Experimentally, MnSiO3 (P21/c) has a volume of 11.39 Å³/atom (diffraction). With HSEsol, we obtain for MnSiO3 (space group P21/c) a volume of 11.4 Å³/atom.
Experiment gives Ca3Cr2O12Si3 (Ia-3d) a volume of 10.79 Å³/atom (diffraction). Calculations on uvarovite (Ca3Cr2O12Si3) with DFT-r2SCAN yield a volume of 10.8 Å³/atom.
Calculations on vacancy-ordered double perovskite cesium hexaiodotellurate(IV) with r2SCAN+D4 yield a volume of 45.6 Å³/atom.
Calculations on gamma-Ge3N4 (space group Fd-3m) with vdW-DF-cx yield a volume of 10.0 Å³/atom.
When TlPbI3 (Cmcm) is measured, the volume is 40.81 Å³/atom (diffraction). With vdW-DF2, we obtain for thallium lead triiodide (space group Cmcm) a volume of 46.5 Å³/atom.
Experimentally, AuI3Rb (C2/m) has a volume of 40.85 Å³/atom (295 K, diffraction). With r2SCAN+D3, we obtain for AuI3Rb (space group C2/m) a volume of 40.3 Å³/atom.
In experiments on ZrSi2 (Cmcm), the volume is 16.71 Å³/atom (diffraction). Calculations on zirconium disilicide (space group Cmcm) with r2SCAN-L yield a volume of 16.8 Å³/atom.
With BLYP, we obtain for Ge2Hf3 (space group P4/mbm) a volume of 19.8 Å³/atom.